Computed values

Cu$_{2}$AuAg in Pmm2, orthorhombic, biaxially strained by -1% in the (001) plane
functional: PBE
average DOS within approximately ±0.2 eV of the Fermi level: 0.287 states/eV per atom
mean Fermi velocity ⟨v$_{F}$⟩: 9.419 10⁵ m/s
elastic strain energy: 1.994 meV/atom
mean biaxial stress (tension positive): -1.932 GPa

ZrSSe in R3m, on the lattice of MoSSe
functional: TPSS
average DOS within approximately ±0.2 eV of the Fermi level: 0.725 states/eV per atom
mean Fermi velocity ⟨v$_{F}$⟩: 2.568 10⁵ m/s

delta′-dititanium nitride, biaxially strained by -0.8% in the (001) plane
functional: LDA
average DOS within approximately ±0.2 eV of the Fermi level: 0.405 states/eV per atom

InSn in P6$_{3}$/mmc, hexagonal
functional: WC
average DOS within approximately ±0.2 eV of the Fermi level: 0.503 states/eV per atom
mean Fermi velocity ⟨v$_{F}$⟩: 10.41 10⁵ m/s

Hf$_{2}$TiN$_{3}$ in P$\bar{3}$m1, trigonal
functional: WC
average DOS within approximately ±0.2 eV of the Fermi level: 0.352 states/eV per atom

ZrTiSe4 in I-4m2, +4.5% biaxial strain in the (001) plane
functional: r2SCAN
remark: doubtful
average DOS within approximately ±0.2 eV of the Fermi level: 0.100 states/eV per atom

NbW$_{2}$Ta in P2/m, monoclinic
functional: LDA
average DOS within approximately ±0.2 eV of the Fermi level: 0.688 states/eV per atom
mean Fermi velocity ⟨v$_{F}$⟩: 5.822 10⁵ m/s

Al$_{4}$C$_{2}$Si in R3m, rhombohedral
functional: LDA
average DOS within approximately ±0.2 eV of the Fermi level: 0.416 states/eV per atom

TaNbC in P3m1
functional: revTPSS
average DOS within approximately ±0.2 eV of the Fermi level: 0.283 states/eV per atom
mean Fermi velocity ⟨v$_{F}$⟩: 3.480 10⁵ m/s

Li$_{2}$Ga in Cmcm, orthorhombic, biaxially strained by +1.5% in the (010) plane
functional: LDA
average DOS within approximately ±0.2 eV of the Fermi level: 0.232 states/eV per atom
elastic strain energy: 1.400 meV/atom
mean biaxial stress (tension positive): 1.066 GPa

ZrW$_{3}$C$_{4}$ in R$\bar{3}$m, rhombohedral
functional: vdW-DF
average DOS within approximately ±0.2 eV of the Fermi level: 0.464 states/eV per atom

SrYIr4C4 in F222
functional: PBE
average DOS within approximately ±0.2 eV of the Fermi level: 0.441 states/eV per atom

B2 ScRu
functional: r2SCAN+SOC
average DOS within approximately ±0.2 eV of the Fermi level: 0.847 states/eV per atom
mean Fermi velocity ⟨v$_{F}$⟩: 5.503 10⁵ m/s

TaV in Cmmm, orthorhombic
functional: vdW-DF-cx
average DOS within approximately ±0.2 eV of the Fermi level: 1.641 states/eV per atom
mean Fermi velocity ⟨v$_{F}$⟩: 4.029 10⁵ m/s

2H-silver
functional: vdW-DF-C09
average DOS within approximately ±0.2 eV of the Fermi level: 0.282 states/eV per atom
mean Fermi velocity ⟨v$_{F}$⟩: 12.77 10⁵ m/s

iron palladium in Pm$\bar{3}$m, cubic
functional: PBE
remark: not the ground state
average DOS within approximately ±0.2 eV of the Fermi level: 1.460 states/eV per atom
mean Fermi velocity ⟨v$_{F}$⟩: 2.790 10⁵ m/s
spin polarisation in the vicinity of the Fermi level: -82.10 %
maximum spin magnetic moment on a single atom: 3.049 μB
E − E(CuPt-type): 48.71 meV/atom
lab value: FePd (P4/mmm): ordered moment = 3.01 μB (for Fe, extrapolated from room temperature to 0 K, by neutron diffraction)

Ti$_{2}$Ta$_{2}$Ir$_{5}$Ni in P4mm, tetragonal
functional: PBEsol
average DOS within approximately ±0.2 eV of the Fermi level: 0.905 states/eV per atom

Pd$_{2}$GeSi in Pmc2$_{1}$, orthorhombic, biaxially strained by +1.5% in the (001) plane
functional: PBEsol
average DOS within approximately ±0.2 eV of the Fermi level: 0.261 states/eV per atom
elastic strain energy: 5.072 meV/atom
mean biaxial stress (tension positive): 3.521 GPa

vanadium pentoxide in I4/mmm, tetragonal, same cell size and shape as Ta$_{2}$O$_{5}$
functional: PBE
average DOS within approximately ±0.2 eV of the Fermi level: 0.376 states/eV per atom
maximum spin magnetic moment on a single atom: 0.208 μB

Pd$_{4}$SiGe$_{3}$ in Pm, monoclinic
functional: PBE
average DOS within approximately ±0.2 eV of the Fermi level: 0.289 states/eV per atom

Ni$_{2}$AgSn$_{2}$ in P3m1, trigonal
functional: PBEsol
average DOS within approximately ±0.2 eV of the Fermi level: 0.365 states/eV per atom

Pb$_{2}$TeS in Fmmm, orthorhombic, pressurized to 4 GPa
functional: PBE
average DOS within approximately ±0.2 eV of the Fermi level: 0.311 states/eV per atom

SrCaAl$_{2}$O$_{6}$ in P4/mmm, tetragonal, under uniaxial strain of +1.5% in the [001] direction
functional: r2SCAN
average DOS within approximately ±0.2 eV of the Fermi level: 0.613 states/eV per atom

ZrBr in R-3m
functional: r2SCAN+rVV10
remark: doubtful
average DOS within approximately ±0.2 eV of the Fermi level: 0.171 states/eV per atom